Computed values

With MACE-MPA-0 (machine-learned potential), we obtain for Pt2CuZn5 [I4/mmm] a bulk modulus of 134 GPa.
Calculations on BaSrZnGa [R3m] with DFT (PBEsol) yield a basal-plane ρλ of 18.31 10⁻¹⁶ Ω m² and a ρ_0λ along c of 28.77 10⁻¹⁶ Ω m².
With DFT (PBEsol), we obtain for rock-salt zinc sulfide [Fm-3m] (remark: doubtful) a N(E) within ~0.4 eV of E_F of 0.263 states/eV per atom.
Calculations on Li2H4O2BrI [Pmm2] (under uniaxial strain of +0.5% in the [001] direction) with r2SCAN+D3(BJ) yield a low-frequency dielectric constant of 12.
Calculations on AlSiCN [P3m1] (under uniaxial strain of -1.6% in the [11-20] direction) with DFT (LDA) yield an energy relative to the unstrained structure of 3.455 meV per atom and an applied uniaxial stress (σ > 0 for tension) of -6.855 GPa.
Calculations on AgTi2As3 [P-4m2] with PET-OMat-S (machine-learned potential) yield a ΔH_f of -0.4 eV atom⁻¹.
With DFT (PBEsol), we obtain for CdBe4S4Se [R3m] (remark: doubtful) an electron effective mass of 0.47 m_0.
Calculations on MgInAlSe4 [I-4] with DFT (PBEsol) yield a lowest zone-center optical phonon frequency (negative if imaginary) of 67.58 cm-1, a relative permittivity ε_r (electronic contribution, averaged over directions) of 6.238, a lattice thermal conductivity at room temperature, averaged over x, y and z of 4.533 W m-1 K-1, a 300 K lattice thermal conductivity (LTC) transverse to the c axis of 3.902 W m-1 K-1, a lattice thermal conductivity in the c direction at room temperature of 5.794 W m-1 K-1 and a mean phonon thermal conductivity κ_ph at room temperature, excluding phonon-isotope scattering of 4.616 W m-1 K-1.
With DFT (r2SCAN), we obtain for CrCl3 (chromium(III) chloride) [R-3c] a maximum atom-resolved spin moment of 2.776 μB. When CrCl3 (vacancy-ordered CdCl2 type) is measured, the ordered moment is 3 μB (for Cr).
Calculations on CaAlLaGa [F-43m] with PBEsol+D3 (remark: without LO-TO splitting) yield a maximum zone-center phonon frequency (no LO-TO splitting) of 221 cm-1.
With PET-MAD-S 1.6 (machine-learned potential), we obtain for ordered Si0.5Ge0.25Sn0.25 [R3m] ((0001)-plane biaxial strain: +2.4%, cell clamped out of plane) an energy relative to the unstrained structure of 13.35 meV per atom and an average of the two in-plane principal stresses (tension taken as positive) of 3.493 GPa.
Calculations on VTi3C4 [I4/mmm] with r2SCAN+SOC yield a ΔH_f of -0.9 eV atom⁻¹.
Calculations on MgZrZn [P4/nmm] (biaxially strained by +3.6% in the (001) plane) with PET-MAD-S 1.6 (machine-learned potential) yield an energy relative to the unstrained structure of 10.93 meV per atom and an average of the two in-plane principal stresses (tension taken as positive) of 2.130 GPa.
Calculations on Mg3BeP2O [P4/mmm] with Hartree-Fock yield a calculated min. direct gap of 5.668 eV.
With DFT (PBEsol), we obtain for BaIn2TeSe3 [C2] a hole effective mass (harmonic mean over directions) of 0.783 m_0, a shear modulus (VRH average) of 15.33 GPa, an E_VRH of 38.62 GPa, a frequency of the highest optical mode at Γ in the computed cell of 225.7 cm-1, an excess enthalpy over a mechanical mixture of I422 BaIn2Te4 and I422 BaIn2Se4 of 10.49 meV per atom and a Poisson's ratio (Hill) of 0.260.
Calculations on Ti4TaAg3Al2 [P4mm] with DFT (r2SCAN) yield a calculated band-gap energy of 0.0 eV.
Calculations on GeSi2 [Imma] (pressurized to 6 GPa) with GFN1-xTB (tight binding) yield a calculated min. direct gap of 0.566 eV.
Calculations on AuGa [Pnma] with DFT (PBEsol) yield a unit-cell edge length a of 6.053 Å, a b lattice parameter of 3.634 Å, a unit-cell parameter c of 6.321 Å, a mass density of 12.74 g/cm³ and a mean NN distance of 2.598 Å. Measurements on it find a = 6.267, b = 3.421, c = 6.397 Å (diffraction, on the paper's own axes).
Calculations on ordered Sn1.5Si1.5Pb [Amm2] (pressurized to 3 GPa) with mBEEF yield a volume of 29 Å3/atom.
With r2SCAN+rVV10, we obtain for Ca2ZnNiRu [Cm] a N(E) within ~0.4 eV of E_F of 0.479 states/eV per atom, a spin polarization near the Fermi level of -9.21 %, a maximum atom-resolved spin moment of 0.625 μB and an excess enthalpy over a mechanical mixture of Immm Ca2ZnNi2 and Immm Ca2ZnRu2 of 31.17 meV per atom.
With hybrid DFT (HSE06), we obtain for MgCdSeS [Pmm2] (biaxially strained by -2.25% in the (001) plane) a volume of 20 Å3/atom.
Calculations on LuScTa2O8 [C2] with MACE-MPA-0 (machine-learned potential) yield a bulk modulus of 162 GPa.
With hybrid DFT (HSE06), we obtain for InGaAlAs3 [C222_1] a calculated min. direct gap of 1.418 eV.
With DFT (r2SCAN), we obtain for MoVC2 [P6_3/mmc] a unit-cell edge length a of 2.895 Å, a unit-cell parameter c of 10.84 Å, a mass density of 7.211 g/cm³ and a mean NN distance of 2.138 Å.
With DFT (LDA), we obtain for Cs3BS2O [Pm] (remark: doubtful: the cell and its end members may not have kept one structure) an excess enthalpy over a mechanical mixture of P63/m Cs3BO3 and P63/m Cs3BS3 of 10.33 meV per atom.
Calculations on Zr2Hf3TiO2 [Imm2] with vdW-DF2 yield a volume of 18 Å3/atom.
Calculations on Cu2GaBS4 [I-4] with DFT (r2SCAN) yield a lowest zone-center optical phonon frequency (negative if imaginary) of 89.07 cm-1, a relative permittivity ε_r (electronic contribution, averaged over directions) of 7.516, a long-wavelength refractive index n_∞ averaged over polarisation directions of 2.741 and a birefringence (n_e − n_o) of -0.011.
Calculations on NbRuMo2 [P4/mmm] with PET-OMAD-S (machine-learned potential) yield a lowest zone-center optical phonon frequency (negative if imaginary) of 79.45 cm-1.
Calculations on V4ZnC2P [P-6m2] with DFT (r2SCAN) yield an ab-plane electron-phonon resistivity at room temperature of 33.66 μΩ·cm, a c-axis ρ_e-ph at room temperature of 30.71 μΩ·cm, an electron-phonon interaction constant lambda of 0.205 and a 300 K electron mean free path of 7.199 nm.
With DFT (r2SCAN), we obtain for Ni2Ag3 [R-3m] (remark: doubtful) a maximum atom-resolved spin moment of 0.738 μB.
With BEEF-vdW, we obtain for Sb4GaPAs4 [R3m] (remark: doubtful: it relaxed to a cell whose proportions differ from the given one's by over 8%) a volume of 35 Å3/atom.
With HSE06+D3, we obtain for PdO2 (palladium dioxide) [R-3m] (keeping the NiO2 lattice) (remark: without LO-TO splitting) a maximum zone-center phonon frequency (no LO-TO splitting) of 697 cm-1.